| crystal | symmetry | case | theory | remark | volume per atom [Å^3/atom] | experiment |
|---|---|---|---|---|---|---|
| MgHfZr2 | Pmm2 | at 8 GPa | GGA-PBEsol | - | 20 | - |
| TiWPS | P-6m2 | - | PET-OMat-S (machine-learned potential) | - | 16 | - |
| N1 Ti1 | - | - | MACE-MPA-0 (machine-learned potential) | - | 10 | volume = 9.51 Å³/atom (diffraction) |
| monoclinic Fe3 Ge1 Mo3 Sn1 | Pm, #6 | - | GGA-PBE | - | 15 | - |
| orthorhombic Ge1 O8 Si2 Sn1 | Cmm2, #35 | +2.4% uniaxial deformation along [100] | MACE-MPA-0+D3(BJ) (machine-learned potential) | - | 10 | - |
| CuIn5O8 | F-43m | - | r²SCAN | - | 13 | - |
| orthorhombic Al2 As3 Ga1 | Imm2, #44 | external pressure of 4.5 GPa | PET-OMAD-S+D3(BJ) (machine-learned potential) | - | 21 | - |
| trigonal Ag2 Al1 Co1 | P3m1, #156 | +1.5% uniaxial deformation along [11-20] | GGA-PBEsol | - | 15 | - |
| orthorhombic Hf1 O8 Ti2 Zr1 | C222, #21 | - | MACE-MPA-0 (machine-learned potential) | - | 13 | - |
| trigonal As1 In2 La1 O6 | P-3m1, #164 | - | MACE-MPA-0+D3(BJ) (machine-learned potential) | - | 15 | - |
| monoclinic Al1 Mg1 Na1 S3 | C2/c, #15 | - | MACE-MPA-0 (machine-learned potential) | - | 21 | - |
| tetragonal Ga2 Ta3 | P4/mbm, #127 | (110)-plane biaxial strain: +1% | PET-OMat-S (machine-learned potential) | - | 17 | - |
| hexagonal Mo1 Nb1 Se8 W2 | P-6m2, #187 | - | GFN1-xTB (tight binding) | - | 19 | - |
| rhombohedral Al1 As1 Ga1 Sb1 | R3m, #160 | (10-10)-plane biaxial strain: -1% | GGA-PBEsol | - | 25 | - |
| Cu | Fm-3m | +0.8% uniaxial strain along [110] | GGA-PBEsol | - | 11 | unstrained Cu (Fm-3m): volume = 11.49 Å³/atom (180 K, diffraction) |
| monoclinic Al2 Ga2 O8 Sn1 | C2/m, #12 | (100)-plane biaxial strain: -1% | GGA-PBEsol | - | 11 | - |
| trigonal C1 Ge2 Sn3 | P3m1, #156 | - | PET-OMat-S (machine-learned potential) | - | 25 | - |
| orthorhombic Ge1 Ni3 Pd1 Si1 | Pmma, #51 | external pressure of 6 GPa | r²SCAN | - | 12 | - |
| orthorhombic Cl1 S1 Sb1 | Pnma, #62 | - | PBE+D3(BJ) | - | 25 | - |
| monoclinic Al5 As5 Ga3 N3 | Cm, #8 | (100)-plane biaxial strain: +0.5% | PET-OMat-S (machine-learned potential) | - | 19 | - |
| shandite-type Ni3Sn2S2 | R-3m | +1% biaxial strain in the (10-10) plane | PET-OMat-S (machine-learned potential) | - | 17 | unstrained Ni3Sn2S2 (R-3m): volume = 16.25 Å³/atom (diffraction) |
| SnSi4Ge5 | I-4 | +1% uniaxial strain along [001] | GGA-PBEsol | - | 23 | - |
| BaSrTiSnO6 | P42/mmc | - | rigid-ion Morse (force field) | doubtful: the cells may differ in a second way, such as a distortion that only some of them made, so their differences needn't come from the stated change | 13 | - |
| AuSn2 | Pbca | -1.5% biaxial strain in the (001) plane | GGA-PBE | - | 25 | unstrained AuSn2 (Pbca): volume = 23.88 Å³/atom (diffraction) |
| trigonal As1 Cl1 Ti1 | P3m1, #156 | (0001)-plane biaxial strain: +2% | PBE+D3(BJ) | - | 21 | - |
| PbSi4CGe4 | R3m | - | GGA-PBEsol | - | 20 | - |
| Pb2ZrNbO6 | P4/mmm | - | r²SCAN | - | 14 | - |
| Cd1 Te1 | - | (111)-plane biaxial strain: -1% | GGA-PBE | - | 36 | unstrained Cd1 Te1 (F-43m): volume = 34.01 Å³/atom (diffraction) |
| NiWO4 | P2/c | - | SevenNet-l3i5 (machine-learned potential) | not the ground state | 11 | volume = 10.65 Å³/atom (diffraction) |
| trigonal Cd1 Hg1 S1 Te1 | P3m1, #156 | +0.5% uniaxial deformation along [0001] | GGA-PBE | - | 31 | - |
| monoclinic ordered CuCl0.25I0.75 | Cm, #8 | - | GGA-PBEsol | - | 24 | - |
| Sr2TiSnO6 | P4mm | +0.75% biaxial strain in the (001) plane | LDA | - | 12 | - |